Simulation summary

Experimentally, Ba2ZnWO6 (Fm-3m) has a = 8.118 Å (diffraction). When Ba2ZnWO6 (space group Fm-3m) is calculated with GGA-PBEsol, the theoretical density is 7.702 g/cm3, the mean NN distance is 2.140 Å, the a-axis lattice constant is 8.116 Å and the ⟨d⟩ from the W site to its 6 NNs is 1.933 Å.
When Ge3N4 (space group I-43d) ((111) biaxial strain, ε = +1.5%) is calculated with PBE0@PBE, the calculated E_g^dir is 3.707 eV.
When FeIrPt2 (space group Fm-3m) is calculated with WC, the magnetic moment per atom is 0.78 μB/atom.
We ran SevenNet-l3i5 (machine-learned potential) on NaInS2 (space group Pna21) and found that its formation enthalpy is -0.88 eV per atom.
We ran r²SCAN on ZrSi4GeN8 (space group I-4) ((001) biaxial strain, ε = +0.8%) and found that its atomic volume is 10.8 Å³/atom.
We ran GGA-PBE on Ni2CuSn (space group Amm2) (under 4.5 GPa) and found that its a-axis lattice constant is 4.259 Å, its lattice parameter b is 5.303 Å, its lattice parameter c is 9.258 Å, its theoretical density is 9.518 g/cm3, its mean NN distance is 2.557 Å and its minimum distance from Cu to its nearest neighbors is 2.469 Å.
When In3GaSe2S2 (space group P3m1) ((0001) biaxial strain, ε = +3%) is calculated with GW (G0W0@PBE), the calculated energy gap is 0.27 eV.
When BiSbNi2O6 (space group R3) is calculated with PBE+U, the magnetic moment per atom is 0.00 μB/atom.
We ran HSE on BiMn2ScO6 (space group R3) ((0001) biaxial strain, ε = -0.8%) and found that its maximum local spin moment is 4.338 μB.
When In (space group Pm-3m) is calculated with rSCAN, the electronic DOS in a window of about ±0.2 eV centered on the Fermi energy is 0.517 states/eV per atom and the mean Fermi speed is 13.83 10⁵ m/s.
In the lab, ZnSe (F-43m) shows a volume of 22.55 Å³/atom (diffraction). When ZnSe is calculated with GGA-PBE, the atomic volume is 23.8 Å³/atom.
We ran GGA-PBE on InGa3As2Sb2 (space group Amm2) ((010) biaxial strain, ε = +3%) and found that its calculated energy gap is 0.00 eV.
When Pb2SeSO6 (space group Pm) is calculated with GGA-PBEsol, the atomic volume is 15.0 Å³/atom.
We ran PBE+D3(BJ) on Al4PAsSb2 (space group R3m) (remark: doubtful: it includes the strain energy of another functional's geometry) and found that its formation enthalpy is -0.25 eV per atom.
When inverse spinel Mg2SnO4 (space group Imma) (under +3% shear between [010] and [001]) is calculated with GGA-PBE (remark: doubtful), the reciprocal of the direction-averaged inverse hole effective mass is 2.134 m_0.
We ran GGA-PBEsol on Li4TaCo3O8 (space group R-3m) (-3% uniaxial deformation along [0001]) (remark: doubtful) and found that its E_strained − E_unstrained is 5.373 meV atom⁻¹.
When BaSrTi2O6 (space group P4/mmm) (-2.4% uniaxial deformation along [100]) is calculated with RPBE, the atomic volume is 12.7 Å³/atom.
When MgCdZn3Se5 (space group R3m) is calculated with GGA-PBEsol, the atomic volume is 24.3 Å³/atom.
We ran SevenNet-l3i5 (machine-learned potential) on Al2ScLuO6 (space group P3m1) and found that its c44 is 30.25 GPa, its polycrystalline Poisson's ratio ν (Hill average) is 0.260, its aggregate compressional wave velocity V_P is 5.354 km s⁻¹, its shear sound speed (polycrystalline) is 3.049 km s⁻¹ and its θ_D from elastic constants is 441.7 K.
We ran GGA-PBE on Ge3Si3N8 (space group Cc) ((001) biaxial strain, ε = -1.2%) and found that its electron effective mass is 0.40 m_0.
In experiments on K2CO3 (P63/mmc), a = 5.66 Å (α, 773 K). In experiments on K2CO3 (P21/c), the density is 2.43 g/cm³ (298 K). We ran r²SCAN on alpha-K2CO3 and found that its a-axis lattice constant is 5.741 Å, its lattice parameter c is 6.829 Å, its theoretical density is 2.354 g/cm3, its mean NN distance is 1.784 Å and its min. NN distance for K is 2.648 Å.
When GaIn2BN4 (space group Cm) (under 2 GPa) is calculated with PET-OMAD-S (machine-learned potential), the atomic volume is 11.8 Å³/atom.
When Ag5Ge2 (space group R-3m) ((10-10) biaxial strain, ε = -1%) is calculated with GGA-PBEsol, the electronic DOS in a window of about ±0.2 eV centered on the Fermi energy is 0.315 states/eV per atom, the E_strained − E_unstrained is 0.683 meV atom⁻¹ and the average in-plane normal stress (+ tensile, − compressive) is -0.583 GPa.
When AuAlGa (space group F-43m) is calculated with MACE-MPA-0 (machine-learned potential) (remark: without LO-TO splitting), the highest Γ-point phonon frequency is 216 cm-1.
Measurements on CuGaTe2 (I-42d) find a formation enthalpy of -168.2 kJ/mol. When CuGaTe2 (space group I41/amd) is calculated with GGA-PBE, the formation enthalpy is -0.05 eV per atom.
We ran GGA-PBE on GeSi5N8 (space group Pm) (biaxially strained by +1.5% in the (001) plane, cell otherwise fixed) and found that its electron effective mass is 0.44 m_0.
We ran PET-OMat-S (machine-learned potential) on NdLaAl2Si2 (space group Imm2) and found that its atomic volume is 22.3 Å³/atom.
When BP (zincblende, F-43m) at ambient pressure is measured, the electronic permittivity is 8.6. When wurtzite BP (under 10 GPa) is calculated with GGA-PBEsol, the softest optical mode frequency at q = 0 (negative if unstable) is 204.9 cm-1 and the average ε_∞ is 9.265.
When WMoS3Te (space group P3m1) ((0001) biaxial strain, ε = -1.5%) is calculated with GW (G0W0@PBE), the calculated E_g^dir is 1.538 eV.
When BiSH (space group P4/nmm) is calculated with GGA-PBE, the theoretical density is 7.801 g/cm3, the mean NN distance is 2.596 Å, the a-axis lattice constant is 3.893 Å, the lattice parameter c is 6.799 Å and the ⟨d⟩ from the Bi site to its 4 NNs is 2.444 Å.
We ran PBE+D4 on CdHgAsCl (space group P3m1) (under 0.5 GPa) and found that its electronic DOS in a window of about ±0.2 eV centered on the Fermi energy is 0.161 states/eV per atom.
In experiments on MgZn3O4 (alloy, P63mc), the band gap is 3.83 eV (film, optical absorption). When MgZn3O4 (space group P-4m2) (+4.5% uniaxial deformation along [110]) is calculated with GGA-PBEsol, the calculated energy gap is 1.08 eV.